[PBEsol] Pb3ZrPd2 (space group Fmm2, orthorhombic): elastic Debye temperature = 165.8 K
[r²SCAN] NaGaS2 (space group I-42d): elastic Debye temperature = 245.5 K
[r²SCAN] Co2C (space group Pbcn, orthorhombic), on the lattice of Co2N: elastic Debye temperature = 557.3 K
[PBEsol] PdNa2Se2 (space group Cmc21, orthorhombic): elastic Debye temperature = 202.5 K
[r²SCAN] PbTe (space group Cmcm, orthorhombic): elastic Debye temperature = 167.5 K [expt.: PbTe (rock salt, Fm-3m): Debye temperature 176.7 K (0 K, from elastic constants, ultrasonic wave velocity)]
[PBEsol] HfZrOsCo (space group F-43m): elastic Debye temperature = 321.4 K
[r²SCAN] CrCaBr6 (space group R-3, rhombohedral): elastic Debye temperature = 179.8 K
[PBEsol] Cu3TaS3Te (space group R3m): elastic Debye temperature = 260.7 K
[LDA] TiO2 (space group Fd-3m, cubic): elastic Debye temperature = 355.8 K [expt.: TiO2 (rutile, P42/mnm): Debye temperature 758 K]
[PBEsol] Sn2PdBa (space group Cmcm, orthorhombic): elastic Debye temperature = 213.0 K
[MACE-MPA-0 (machine-learned potential)] RhFeZr2 (space group P4/mmm, tetragonal): elastic Debye temperature = 295.5 K
[r²SCAN] AlGaInScSe6 (space group R3, rhombohedral): elastic Debye temperature = 214.4 K